DFT results

compound	space group	case	method	result	experiment
α-CsCl	Pm-3m	-	DFT-PBE	atomic volume 37.0 A^3/atom	volume 35.04 Å³/atom (diffraction)
monoclinic ordered ZrS0.5Se1.5	Cm	two-dimensional crystal, 1 layer thick	rev-vdW-DF2	ionization potential (IP) 5.85 eV	-